- rock-salt silver monochloride(001) surface [Fm-3m], 11.1 Å slab: DFT (r2SCAN) theoretical band-gap energy 1.68 eV [measured: bulk AgCl (Fm-3m): band gap 3.3 eV (approximate)]
- ε-InSe [P-6m2], sheet, 2 layers: DFT-LDA theoretical band-gap energy 0.85 eV [measured: InSe (P-6m2): optical gap 1.9 eV (film, 2 layers, 300 K, photoluminescence)]
- Bi2Sb2Te5Se, sheet: PBE+D3(BJ) theoretical band-gap energy 0.80 eV
- TiNbVTaO8 [Pm]: SCAN theoretical band-gap energy 0.00 eV
- 2H-aluminum monophosphide(10-10) surface, 6.7 Å slab: DFT (r2SCAN) theoretical band-gap energy 2.18 eV [measured: bulk AlP (F-43m): band gap 2.45 eV (300 K, indirect)]
- chalcopyrite silver indium ditelluride(110) surface, 9.3 Å slab: HSE06@PBE theoretical band-gap energy 1.65 eV [measured: bulk AgInTe2 (I-42d): band gap 1.04 eV]
- rutile tin(IV) oxide(001) surface [P4_2/mnm], 4.9 Å slab: optB86b-vdW theoretical band-gap energy 0.39 eV [measured: bulk SnO2 (tetragonal, P42/mnm): band gap 3.54 eV (300 K)]
- MgCdS2(11-20) surface [R-3m], 15.2 Å slab: HSE06@PBE theoretical band-gap energy 1.84 eV
- MgZnO2 [P3m1], (11-20) surface, 8.2 Å film: HSE06@PBE theoretical band-gap energy 3.90 eV [measured: MgZnO2 (alloy, P63mc): band gap 4.5 eV (film)]
- chalcopyrite magnesium silicon diphosphide [I-42d]: HSE06@PBE theoretical band-gap energy 2.03 eV [measured: band gap 2.03 eV (chalcopyrite)]
- AuCuSn2 [Imm2], (010) surface, 5.3 Å film: PW91 theoretical band-gap energy 0.00 eV
- Sr2HfZrO6 [I4/m]: HSE06@PBE theoretical band-gap energy 5.75 eV